First-principles data

## InGaNAs [R3m], neutral Ga interstitial, under -1% of biaxial strain in the (0001) plane (on the ordered crystal's own axes), 28-atom cell
GGA-PBE results
maximum displacement of a host atom from its unrelaxed position: 0.210 Å

## orthorhombic Ti2CN [Pmmn], Pb on the Ti site (next to 2 C and 4 N), Pb doping level: 25%
AM05 results
electronic DOS in a window of about ±0.4 eV centered on the Fermi energy: 0.370 states/eV per atom

## tetragonal Ru2Co3Si5 [P4/mmm], (110) face, 8.1 Å thick layer
r²SCAN results
theoretical E_gap: 0.0 eV

## rhombohedral MgPbSSe [R3m]
HSE06 results
theoretical min. direct gap: 1.728 eV

## NiPSeS2, nanosheet
GGA-PBE results
remark: not the ground state
E_vac − E_CBM: 5.0 eV

## tetragonal ordered Hf0.5Ti0.5CuGe [I4mm], (100) face, 7.4 Å thick layer
GGA-PBE results
work function: 4.3 eV

## orthorhombic HfO2 [Pbca], (001) face, 10.2 Å thick layer
LDA results
theoretical min. direct gap: 3.523 eV
lab value: bulk HfO2 (monoclinic, P21/c): smallest direct gap 5.61 eV (powder, 300 K, diffuse reflectance)

## beta-MnO2 [P42/mnm]
LDA results
electronic DOS in a window of about ±0.4 eV centered on the Fermi energy: 0.277 states/eV per atom
highest spin moment of any atom: 2.581 μ_B
lab value: ordered moment 2.34 μB (for Mn)

## hexagonal Ti5Sn3 [P63/mcm], neutral Sn-site vacancy, 32-atom supercell
GGA-PBEsol results
electronic DOS in a window of about ±0.4 eV centered on the Fermi energy: 1.043 states/eV per atom

## orthorhombic ZrTe5 [Cmcm], nanosheet, number of layers: 2
r²SCAN+D3(BJ) results
work function: 4.4 eV

## monoclinic ordered Sn0.125Si0.375Ge0.5 [Cm]
GGA-PBE results
a-axis lattice constant: 15.10 Å
b: 4.051 Å
cell length c: 7.027 Å

## rhombohedral ordered AlTe0.5Se0.5 [R3m], nanosheet, number of layers: 1
HSE06 results
theoretical E_gap: 2.2 eV

## rhombohedral NbSTe [R3m], nanosheet, number of layers: 2
PBE+D3(BJ) results
electronic DOS in a window of about ±0.2 eV centered on the Fermi energy: 0.865 states/eV per atom

## orthorhombic ordered Hf0.75Zr0.25O2 [Amm2], neutral O-site vacancy (site 1 of 6), 24-atom supercell
LDA results
theoretical max. energy gap near E_F: 2.857 eV
theoretical E_LUMO − E_HOMO: 1.070 eV

## B2 NiAl, (110) face, 8.1 Å thick layer
GGA-PBE results
remark: doubtful: it includes the strain energy of another functional's geometry
surface energy: 1.6 J/m²

## monoclinic ordered Sn0.5Ge0.5BrI [P2/m], Sb on the Sn site, 1 out of 4
r²SCAN results
theoretical max. energy gap near E_F: 1.759 eV
theoretical E_LUMO − E_HOMO: 0.000 eV

## orthorhombic TlAg2I3 [Cmcm], Se on the I site (2-fold site), 1 out of 12
GGA-PBEsol results
total magnetization of the cell: 1 μ_B
highest spin moment of any atom: 0.252 μ_B

## orthorhombic GeS [Pnma], sheet, 3 layers
LDA (VWN) results
theoretical E_gap: 1.3 eV
lab value: GeS (Pnma): band gap 1.6 eV (nanostructure, 60 layers, absorption edge)

## orthorhombic SrPb2BaHF7 [Amm2]
GGA-PBEsol results
volume per atom: 17 Å³/atom

## 3R-TaS2, nanosheet, number of layers: 3
PBE+rVV10L results
work function: 6.0 eV
lab value: TaS2 (P63/mmc): work function 5.6 eV

## tetragonal YAgTe2 [P-421m], (100) face, 6.9 Å thick layer
HSE06 results
theoretical min. direct gap: 2.039 eV

## trigonal Te, (10-11) face, 14.8 Å thick layer
PBE+D3(BJ) results
remark: doubtful: it includes the strain energy of another functional's geometry
surface energy: 0.9 J/m²

## tetragonal Ti3NbN4 [P4/mmm]
GGA-PBE results
remark: without LO-TO splitting
highest phonon wavenumber at q = 0 (without LO–TO splitting): 578 cm-1

## hexagonal SbVS4 [P-6m2], Ge on the Sb site, 1 out of 4
MACE-MPA-0 (machine-learned potential) results
remark: doubtful: it includes the strain energy of another functional's geometry
substitution energy: 0.0 eV